Task: estimate the WC result for a 2D sheet of SnNiBr4.
Answer: electron affinity 5.32 eV

Task: estimate the GLLB-SC result for rock-salt PbS (+0.8% [001] uniaxial strain).
Answer: mean electron effective mass 0.20 electron masses
In experiments on unstrained PbS (halite, Fm-3m), the electron mass is 0.16 m_e.

Task: estimate the GGA-PBE result for LuBiAl2O6 [Fm-3m].
Answer: formation energy -2.52 eV per atom

Q: What does GGA-PBEsol give for InYAl2N4 [P-42m, no. 111]?
A: The bulk modulus is 155 GPa.

Task: estimate the r2SCAN+D3(BJ) result for Mo3ReS4Te4 [Pm] (+2.4% biaxial strain in the (001) plane).
Answer: lattice constant a 6.092 Å, lattice constant b 3.365 Å, lattice constant c 12.81 Å, density 7.046 g/cm³, mean distance to the nearest neighbour 2.530 Å and shortest distance from Re to its first shell of neighbours 2.443 Å

Q: What does r²SCAN give for Pb2Si3 [C2/m, no. 12]?
A: The density is 6.134 g/cm³, the mean distance to the nearest neighbour is 2.485 Å, the lattice constant a is 21.74 Å, the lattice constant b is 4.247 Å, the lattice constant c is 6.075 Å and the β of the conventional cell is 105.7 °.

Q: What does GGA-PBE give for BeZn3Te4 [Cm, no. 8] (+2% [001] uniaxial strain)?
A: The volume is 28.0 Å³ per atom.

Q: What does revPBE give for RbLiTa2O6 [Amm2] (-3% biaxial strain in the (001) plane)?
A: The theoretical band gap is 2.71 eV.

Q: What does vdW-DF-cx give for SrZrO2Br2 [P4mm, no. 99]?
A: The theoretical band gap is 2.05 eV.

Task: estimate the GGA-PBEsol result for cubic perovskite SrRuO3 (at 10 GPa).
Answer: density of states within about 0.2 eV of the Fermi level 0.599 states/eV per atom, spin polarisation near the Fermi level 8.49 % and largest spin moment on one atom 0.856 μB
Experiment gives SrRuO3 (Pnma) an ordered moment of 1.4 μB (for Ru, at a low temperature, by neutron diffraction, on a powder).

Task: estimate the WC result for AgCuNiBi [F-43m] (on the lattice of AgCuNiSn).
Answer: theoretical band gap 0.00 eV

Q: What does r²SCAN give for BaMg2As2 [P-3m1] (on the lattice of BaMg2P2)?
A: The theoretical band gap is 1.31 eV.

Task: estimate the HSE03 result for Bi4O3Se3 [C2, no. 5].
Answer: theoretical smallest direct gap 1.226 eV

Task: estimate the GGA-PBEsol result for YSc [P-6m2, no. 187] ((0001) plane strained biaxially by +2.4%, remaining dimensions unchanged).
Answer: lowest optical phonon at the zone centre (negative if imaginary) 115.5 cm⁻¹

Q: What does GGA-PBE give for Zr3N4 [Fd-3m, no. 227]?
A: The density is 5.692 g/cm³, the mean distance to the nearest neighbour is 2.141 Å, the lattice constant a is 9.164 Å and the mean distance from the Zr site to its first shell of neighbours is 2.193 Å.
Experimentally, Zr3N4 (cubic (c-Zr3N4), I-43d) has a density of 7.15 g/cm³.

Q: What does rVV10 give for NaHgB2C2 [P-3m1, no. 164]?
A: The formation energy is 0.15 eV per atom.

Task: estimate the GGA-PBEsol result for BiSb3Se2Te4 [Cm] (-1.6% biaxial strain in the (001) plane).
Answer: volume 30.0 Å³ per atom

Task: estimate the GW (G0W0@PBE) result for Be3ZnO4 [I-42m].
Answer: theoretical smallest direct gap 6.834 eV

Q: What does GGA-PBEsol give for Sr2NbZrO6 [P4/mmm, no. 123] (at 12 GPa)?
A: The density of states at the Fermi level is 0.213 states/eV per atom.

Q: What does MS2 give for CoAg2Al5 [P-3m1, no. 164] (+1.6% [0001] uniaxial strain)?
A: The density of states within about 0.2 eV of the Fermi level is 0.377 states/eV per atom, the spin polarisation near the Fermi level is -16.10 % and the largest spin moment on one atom is 1.137 μB.

Task: estimate the GGA-PBE result for In2PSb [R3m, no. 160] (+1.2% [1-100] uniaxial strain).
Answer: volume 31.5 Å³ per atom

Task: estimate the GGA-PBEsol result for Hf2NbMoN4 [P-6m2, no. 187] ((0001) in-plane biaxial strain of +1%).
Answer: lattice constant a 3.029 Å, lattice constant c 10.91 Å, density 11.53 g/cm³, mean distance to the nearest neighbour 2.204 Å, shortest distance from Nb to its first shell of neighbours 2.200 Å and longest distance from Nb to its first shell of neighbours 2.200 Å

Task: estimate the GGA-PBE result for WMoCo2Al4 [Pmm2] (remark: not the ground state).
Answer: volume 13.9 Å³ per atom

Q: What does r²SCAN give for a 2D sheet of ZrSSe (remark: doubtful)?
A: The ionization potential is 6.21 eV.